Within MACE-MPA-0 (machine-learned potential), trigonal YGaAs2 (No. 156) is found to have a formation energy per atom of -0.57 eV/atom. hexagonal WN (No. 187) was studied in DFT-PBEsol, where its Debye temperature from elastic wave velocities equals 519.8 K. Within DFT-PBE, tetragonal ZrO2 (No. 137) (biaxially strained by -3% in the (100) plane) (remark: without LO-TO splitting) is found to have a highest optical phonon frequency at Γ of 659 1/cm. Measurements on unstrained ZrO2 (tetragonal, P42/nmc) find a highest zone-centre phonon of 648 cm⁻¹ (powder, Raman spectroscopy). Within TPSS, orthorhombic WTaCN (No. 25) (biaxially strained by -1% in the (001) plane) is found to have a density of states within about 0.2 eV of the Fermi energy of 0.088 states/eV per atom. Within r²SCAN+D4+SOC, AgThCuS3 (Cmcm) (remark: doubtful: it includes the strain energy of another functional's geometry) is found to have a formation energy per atom of -1.23 eV/atom. Within PBE+U, Cs2K2Co3O5 (P-1) is found to have a max. atomic spin moment m_s of 2.610 μ_B. matlockite-type CaHBr (biaxially strained by +1% in the (001) plane) was studied in PBE+D3(BJ), where its calculated band gap equals 3.79 eV. NbMoCo4 (F-43m) (-1.2% biaxial strain in the (001) plane) was studied in SevenNet-0 (machine-learned potential), where its average volume per atom equals 12.4 Å³ per atom. Within SevenNet-0 (machine-learned potential), hexagonal SnCu (No. 191) (biaxially strained by +2.4% in the (0001) plane) is found to have an average volume per atom of 19.8 Å³ per atom. As measured, unstrained SnCu (P63/mmc) has a volume of 19.33 Å³/atom (diffraction). tetragonal Ni11Ge2Te4 (No. 99) (biaxially strained by +1% in the (001) plane) was studied in rVV10, where its cell parameter a equals 3.797 angstrom, its unit-cell edge length c equals 18.95 angstrom, its density equals 7.911 g/cm³, its average nearest-neighbor distance ⟨d_NN⟩ equals 2.526 angstrom, its shortest center-to-vertex distance in the Te coordination polyhedron equals 2.527 angstrom and its longest Te–X distance (X = first-shell neighbor) equals 2.686 angstrom. Within DFT-PBE, rhombohedral Cu2RbKO3 (No. 166) is found to have a density of states within about 0.2 eV of the Fermi energy of 0.517 states/eV per atom, a shear modulus (VRH average) of 6.33 GPa, an aggregate Young's modulus Y (VRH) of 17.24 GPa, an elastic stiffness coefficient c11 of 76.74 GPa, an elastic stiffness coefficient c12 of 58.96 GPa and an elastic stiffness coefficient c13 of -8.27 GPa. Within PBE+D3(BJ), Ga3As2Sb (Pm) (remark: doubtful: it includes the strain energy of another functional's geometry) is found to have a formation energy per atom of -0.21 eV/atom. Within DFT (r2SCAN), Ti3Ta2Nb3C4 (P3m1) (+1.2% biaxial strain in the (0001) plane) is found to have a perpendicular strain ε_⊥ along the (0001) normal of -0.532 %. rhombohedral ordered Sc0.5Ga0.5N (No. 166) was studied in PBE0, where its calculated band gap equals 3.38 eV. face-centered cubic Al was studied in DFT-PBE, where its density equals 2.726 g/cm³, its average nearest-neighbor distance ⟨d_NN⟩ equals 2.854 angstrom, its cell parameter a equals 4.036 angstrom and its mean Al-site bond distance (CN = 12) equals 2.854 angstrom. As measured, it has a density of 2.7 g/cm³ (cast) and a = 4.05 Å (fcc, 298 K, X-ray diffraction). trigonal Se was studied in PBE+D3(BJ), where its average volume per atom equals 24.4 Å³ per atom. As measured, it has a volume of 27.10 Å³/atom (diffraction). Within PBE+D3(BJ), trigonal Ga3InSe3S (No. 156) is found to have a frequency of the lowest Γ-point optical mode (negative values denote imaginary frequencies) of 20.50 1/cm. TiSnS4 (P-3m1) was studied in DFT (LDA) (remark: without LO-TO splitting), where its highest optical phonon frequency at Γ equals 377 1/cm. tetragonal Hf2Na2O5 (No. 123) was studied in DFT-PBE, where its average volume per atom equals 14.4 Å³ per atom. Within SevenNet-0 (machine-learned potential), hexagonal SiP2O7 (No. 176) (+3% (0001) biaxial strain, out-of-plane dimension fixed) is found to have a frequency of the lowest Γ-point optical mode (negative values denote imaginary frequencies) of 76.56 1/cm. Within PET-MAD-S 1.6 (machine-learned potential), tetragonal ordered Cd0.5Hg0.5Te (No. 115) (uniaxially strained by +2% along [100], zero transverse strain) (remark: without LO-TO splitting) is found to have a highest optical phonon frequency at Γ of 137 1/cm. cubic perovskite TaNaO3 (biaxially strained by +1% in the (001) plane) was studied in DFT (LDA), where its calculated minimum direct energy gap equals 2.894 eV. In experiments on unstrained TaNaO3 (orthorhombic, Pnma), the band gap is 4.1 eV (direct). tetragonal K2SnCl6 (P4/mnc) (+1.2% biaxial strain in the (001) plane) was studied in PBE+D3(BJ), where its calculated band gap equals 2.68 eV. Within DFT-PBEsol, hcp Cu (No. 194) (biaxially strained by +1% in the (0001) plane) is found to have a cell parameter a of 2.539 angstrom, a unit-cell edge length c of 4.121 angstrom, a density of 9.173 g/cm³, an average nearest-neighbor distance ⟨d_NN⟩ of 2.529 angstrom, a shortest center-to-vertex distance in the Cu coordination polyhedron of 2.529 angstrom and a longest Cu–X distance (X = first-shell neighbor) of 2.539 angstrom. Experimentally, unstrained Cu (Fm-3m) has a density of 8.93 g/cm³ (wire).